Computed values

Formula	Space group	System	Functional	Remark	Volume [Å³ per atom]	measured
AgBS₂	C2/c	-	GGA-PBEsol	-	19.2	-
tetragonal KN₃	-	under uniaxial strain of -1% in the [100] direction	r2SCAN+D3(BJ)	-	15.8	unstrained KN3 (I4/mcm): volume 16.62 Å³/atom (diffraction)
BaHf₂As₂ (barium hafnium arsenide)	I4/mmm	-	OFR2	-	25.1	-
SnSTe	I2₁2₁2₁	under uniaxial strain of -1% in the [100] direction	PBEsol+D3	doubtful: it relaxed to a cell whose proportions differ from the given one's by over 8%	30.8	-